Crystal & Symmetry & System & Theory & Result & experimental value \\
\hline
Ge$_{3}$Te$_{4}$ & Fd$\bar{3}$m & temperature: 300 & Boltzmann equation in r²SCAN+rVV10 & mean relative phonon linewidth at room temperature (dispersion-corrected r2SCAN) 40.0 % & - \\
orthorhombic calcium tin oxide & - & - & DFT (r2SCAN) & bulk modulus 166 GPa & bulk modulus = 163 GPa (high-pressure diffraction) \\
Sc6Te2Se & C2/m & - & DFT (r2SCAN) & shear modulus 43 GPa; modulus of elasticity 108 GPa & - \\
Al$_{7}$Ag$_{4}$Ca$_{3}$ (112) surface & C2/m & - & DFT (r2SCAN) & work function 3.8 eV & - \\